First-principles data

With VASP (PBEsol), we obtain for AuMg (B$_{2}$) for Mg richness = 0.3 a share of the leading facets of 98.4 %.
Calculations on rhombohedral RbAl(SeO$_{3}$)$_{2}$ [R-3m, rhombohedral] with r2SCAN meta-GGA yield a density of 4.00 g/cm³, an energy above competing phases of 17 meV/atom and a cohesive energy of 4.33 eV/atom.
Calculations on CaAu2O4 [I41/a] with HSE06 hybrid DFT yield a computed least direct gap of 3.36 eV.
Calculations on the monoclinic RaBaPt$_{2}$P$_{2}$ (10-1) surface [P2$_{1}$, monoclinic] with r2SCAN meta-GGA yield a surface energy of 0.64 J/m².
With r2SCAN meta-GGA, we obtain for TbCo2As2 [I4/mmm, #139] (remark: 4f moments left out) a largest atomic moment of 0.94 μB, a magnetisation of 0.26 T, a size of the spin polarisation at Fermi level of 1 % and a lead of parallel spins over the best other order of 7 meV per magnetic atom.
With r2SCAN meta-GGA, we obtain for α-PbO2-type SnO$_{2}$ a formation energy of -1.85 eV per atom. In experiments on SnO2 (tetragonal, P42/mnm), the formation enthalpy is -577.6 kJ/mol (298.15 K).
Calculations on Cu$_{2}$O grown in a hydrogen ambient (10^−2 bar, 600 °C, anion share 0.2) with Na at a doping level of 10^18 cm⁻³ and given a post-growth anneal at 400 °C with VASP (PBEsol with hybrid band edges) (remark: hydrogen from H2 or its compound with the anion, whichever gives it the lower chemical potential) yield an acceptor level of 0.145 eV.
Calculations on the H$_\text{i}$ defect in monoclinic Y$_{4}$Te$_{3}$S$_{4}$ [C2/m, monoclinic] with the study of a defect (r²SCAN, against HSE06's band edges) yield a defect's formation energy in mid-gap, under the growth that favours it of 1.75 eV.
Calculations on the trigonal CaAl$_{2}$Si$_{2}$ (10-11) surface [P-3m1, trigonal] with DFT (PBE) yield a work function of 3.68 eV.
With a fit to the RPA's screening (on r²SCAN's bands), we obtain for rhombohedral CsGeCl3 [R3m] an inverse range of the screening of 1.17 Å⁻¹.
With r²SCAN+rVV10, we obtain for monoclinic Hf$_{2}$Se [C2/m, monoclinic] a formation energy of -0.81 eV per atom.
With HSE06 hybrid DFT, we obtain for hexagonal KSrSb [P6$_{3}$/mmc, hexagonal] a computed band gap of 1.07 eV.
Calculations on trigonal La$_{2}$SbI$_{2}$ [P-3m1, trigonal] with vdW-DF-cx yield a volume of 38.3 Å³ per atom.
With r2SCAN meta-GGA, we obtain for Mg8Os3SiH18 [Cmmm] a density of 4.74 g/cm³, an energy above competing phases of 5 meV/atom and a cohesive energy of 3.20 eV/atom.
Calculations on scheelite TmVO$_{4}$ with r2SCAN meta-GGA (remark: 4f levels left out) yield a computed least direct gap of 3.00 eV. In the lab, TmVO4 (I41/amd) shows a band gap of 3.7 eV (optical measurement).
With our DFT code (LDA, rigid bands), we obtain for H|Ge2Si1|H at −2% strain with 6×10¹² electrons per cm² a Stark shift of the gap of 72 meV and a capacitance-equivalent thickness of 1.75 nm.